Q: What does SCAN give for NbTiPb2O6 (space group P4/mmm, No. 123) (remark: doubtful: the k-mesh, or the interpolation on it, may be too coarse)?
A: The DOS within ~0.2 eV of EF is 0.244 states/eV per atom.

Task: estimate the HSE06@PBE result for AgNa3O (space group Pm-3m, No. 221) (-2.4% biaxial strain in the (001) plane, other dimensions held).
Answer: calculated Eg^dir 1.377 eV

Q: What does GGA-PBE give for TiMg2GeO6 (space group R3, No. 146)?
A: The unit-cell parameter a is 5.067 Å, the unit cell dimension c is 13.93 Å, the ρ is 4.262 g/cm³ and the average nearest-neighbor distance is 1.923 Å.

Q: What does PW91 give for a sheet of HfTe2?
A: The DOS within ~0.2 eV of EF is 0.234 states/eV per atom.

Task: estimate the HSE06@PBE result for Ga5In3TeSe7 (space group Cm, No. 8) (+2.4% biaxial strain in the (100) plane, other dimensions held).
Answer: calculated Eg^dir 0.596 eV

Task: estimate the DFT-LDA result for HfSi2O6 (space group C222, No. 21) (+5.4% shear strain between [100] and [010]).
Answer: average nearest-neighbor distance 1.647 Å, distance from hafnium to the closest atom in its first coordination shell 1.908 Å and distance from Hf to its farthest first-shell neighbor 1.927 Å

Task: estimate the DFT-LDA result for Co7Zr4Ge6 (space group Im-3m, No. 229) (+1.6% biaxial strain in the (001) plane).
Answer: calculated band gap 0.00 eV

Q: What does PET-OMat-S (machine-learned potential) give for NiIrSi2 (space group P4mm, No. 99)?
A: The atomic volume is 12.9 Å³ per atom.

Q: What does GGA-PBEsol give for HfMoN2 (space group P3m1)?
A: The DOS within ~0.4 eV of EF is 0.375 states/eV per atom.

Task: estimate the GGA-PBE result for Al11NiTa4 (space group C222, No. 21) (+2% biaxial strain in the (001) plane, other dimensions held).
Answer: DOS within ~0.4 eV of EF 0.379 states/eV per atom

Q: What does GGA-PBEsol give for GaInPAs (space group R3m, No. 160) (+1.5% uniaxial strain along [0001], other dimensions held)?
A: The average nearest-neighbor distance is 2.487 Å, the distance from gallium to the closest atom in its first coordination shell is 2.459 Å and the distance from Ga to its farthest first-shell neighbor is 2.464 Å.

Task: estimate the GGA-PBE result for Pb3Y (space group Pm-3m, No. 221) (at 10 GPa).
Answer: atomic volume 25.4 Å³ per atom
Experiment gives Pb3Y (Pm-3m) at ambient pressure a volume of 27.89 Å³/atom (diffraction).